Simulation summary

crystal & space group & system & method & volume per atom [Å³/atom] & measured \\
\hline
Mg$_2$C & Fm$\bar{3}$m, cubic & biaxially strained by +3% in the (001) plane & BLYP & 14.6 & - \\
BeCd$_2$Te$_3$ & P3m1, trigonal & biaxially strained by -2.4% in the (0001) plane & GGA-PBEsol & 29.0 & - \\
Hg$_3$SeTe$_2$ & Imm2, orthorhombic & - & Stillinger-Weber (force field) & 31.8 & - \\
Nb2W3Mo4 & P-3m1 & - & r2SCAN+SOC & 16.2 & - \\
half-Heusler ZrIrAs & - & - & r²SCAN & 19.1 & - \\
NaTbO$_2$ & I4$_1$/amd, tetragonal & biaxially strained by +0.5% in the (001) plane & HISS & 13.9 & - \\
SrYAl$_4$ & F$\bar{4}$3m, cubic & biaxially strained by +1% in the (110) plane & r2SCAN+SOC & 22.0 & - \\
tetragonal GeAs & - & - & r2SCAN+rVV10 & 20.1 & - \\
CaBeSbH & P3m1 & - & LAK & 17.8 & - \\
LaYSiSe & R3m, rhombohedral & - & r²SCAN & 27.4 & - \\
MgHgO$_2$ & R$\bar{3}$m, rhombohedral & under uniaxial strain of +1% in the [1$\bar{1}$00] direction & GGA-PBEsol & 13.4 & - \\
TiSi2-type RuAl$_2$ & - & biaxially strained by -0.5% in the (100) plane & r2SCAN+SOC & 13.6 & - \\
BeAlB & F-43m & - & HSE06 & 10.1 & - \\
Sr$_2$Ca$_2$Sb$_2$S & I4/mmm, tetragonal & - & LDA & 30.8 & - \\
CuInSnTe4 & I-4 & - & LDA & 31.4 & - \\
Zr$_3$S$_4$Se$_2$ & P3m1, trigonal & - & r2SCAN+D3(BJ) & 23.6 & - \\
In$_4$Se$_5$S & Pm, monoclinic & - & GGA-PBEsol & 26.2 & - \\
Ni$_2$Cu$_2$InSn & I4mm, tetragonal & - & GGA-PBEsol & 14.4 & - \\
Ti2AgAl8 & P4/mmm & - & WC & 16.5 & - \\
Hf3TiSe5Te3 & P3m1 & - & r2SCAN+rVV10 & 26.4 & - \\
Ba$_3$SrGa$_4$Si$_4$ & P$\bar{6}$m2, hexagonal & - & PET-MAD-S 1.6 (machine-learned potential) & 25.7 & - \\
NaAlSe$_2$ & P$\bar{3}$m1, trigonal & - & MS2 & 20.9 & NaAlSe2 (C2/c): volume = 24.88 Å³/atom (diffraction) \\
GaBP$_2$ & P$\bar{4}$m2, tetragonal & P = 8 GPa & HSE06 & 14.7 & - \\
Cs$_2$KRbO$_4$Cl$_2$ & Cm, monoclinic & - & HSE06 & 28.6 & - \\